PBEsol run on rock-salt zinc sulphide (space group Fm-3m) finished: volume = 15.8 Å³ per atom [experiment: ZnS (4-layer polytype, P63mc): volume = 19.81 Å³/atom (diffraction)]
r²SCAN run on rhombohedral perovskite BiAlO3 finished: volume = 11.1 Å³ per atom
r2SCAN+D4 run on ordered BiTe0.5Se0.5 (space group P3m1), (0001) plane strained biaxially by +2.25% (remark: doubtful: the gap is so narrow that the bands may be crossed or inverted) finished: calculated band gap = 0.11 eV
PBEsol run on CuTaO3 (space group R-3c) finished: formation energy = -2.07 eV per atom
MACE-MPA-0 (machine-learned potential) run on AuAlTe2 (space group P3m1), -1.2% biaxial strain in the (0001) plane finished: energy relative to the unstrained cell = 1.602 meV/atom, mean in-plane stress, positive in tension = -0.686 GPa
CHGNet 0.3.0 (machine-learned potential) run on cubic perovskite calcium hafnate finished: lowest optical phonon at the zone centre (negative if imaginary) = -98.46 cm⁻¹
revPBE run on AgAu3O2 (space group R-3m), (0001) plane strained biaxially by +1.5% finished: mean electron effective mass = 0.95 electron masses
PBEsol run on InGa2Al2Sb5 (space group Imm2) finished: bulk modulus = 51 GPa
HSE06 run on Mg5Cd2O7 (space group C2/m) finished: calculated band gap = 3.15 eV
PBE run on Sn2HfTiO6 (space group Fm-3m), on the lattice of Pb2HfTiO6 finished: mean electron effective mass = 0.25 electron masses
PET-OMAD-S (machine-learned potential) run on Ag6InAuS4 (space group R-3) (remark: without LO-TO splitting) finished: highest zone-center phonon frequency = 273 cm⁻¹
r2SCAN+rVV10 run on TiNbCo4 (space group Pmma) finished: density of states within about 0.4 eV of the Fermi level = 1.096 states/eV per atom, spin polarisation near the Fermi level = -5.65 %, largest spin moment on one atom = 1.480 μB
PET-OMat-S (machine-learned potential) run on TaMoCo2 (space group Cmmm) finished: volume = 13.5 Å³ per atom
PBEsol run on wurtzite magnesium telluride finished: volume = 33.3 Å³ per atom [experiment: volume = 33.00 Å³/atom (diffraction)]
LDA run on rock-salt HfN (space group Fm-3m) finished: volume = 11.1 Å³ per atom [experiment: volume = 11.53 Å³/atom (diffraction)]
PBE+D3(BJ) run on 4H-tin disulfide (space group P6_3mc), (0001) plane strained biaxially by +1.6% finished: lowest optical phonon at the zone centre (negative if imaginary) = 30.04 cm⁻¹, mean electronic relative permittivity = 8.162 [experiment: unstrained SnS2 (P-3m1): electronic permittivity = 7.6 (in the basal plane, infrared reflectivity)]